{"compound": "tetragonal tungsten trioxide", "space_group": "#130", "experiment": "volume 13.74 Å³/atom (diffraction)", "method": "PET-OMAD-S (machine-learned potential)", "atomic volume [Å3/atom]": 13.7}